DFT results

| crystal | symmetry | case | measured | functional | calculated direct band gap [eV] |
|---|---|---|---|---|---|
| MgCd2Te3 | P3m1 | - | - | DFT (LDA) | 0.860 |
| corundum-type indium oxide (0001) surface | R-3c, rhombohedral | 7.3 Å slab | bulk In2O3 (Ia-3): band gap = 2.61 eV | DFT-HSE06 | 3.082 |
| Janus SnSSe | - | atomically thin sheet, 3-layer slab | - | HSE06@PBE | 1.694 |
| ordered In0.25Ga0.75Se | P21/m, monoclinic | atomically thin sheet, number of layers: 1 | - | HSE06@PBE | 2.690 |
| CdZnS2 | P3m1 | - | - | HSE06+D3(BJ) | 2.595 |
| zinc-blende InSb | F-43m | (110) surface, 4.6 Å film | bulk InSb (zincblende, F-43m): band gap = 0.17 eV (300 K) | DFT (LDA) | 1.303 |
| GeSc2Te4 | I-4m2 | (100) surface, 5.9 Å film | - | DFT-PBE | 1.217 |
| HfZrN2Cl2 | R3m | sheet, 2 layers | - | r2SCAN+rVV10 | 2.599 |
| zinc-blende BP | F-43m | - | BP (F-43m): smallest direct gap = 4.25 eV (film, photo- and electroreflectance) | DFT-HSE06 | 4.332 |
| orthorhombic CsPbBr3 | Pnma | (010) surface, 4.5 Å film | - | DFT-HSE06 | 4.697 |
| zincblende gallium arsenide (110) surface | - | 22.0 Å slab | bulk GaAs (cubic, F-43m): band gap = 1.42 eV (direct) | HSE06@PBE | 1.398 |
| B3NP2 | Imm2 | (100) surface, 6.0 Å film | - | LAK | 1.798 |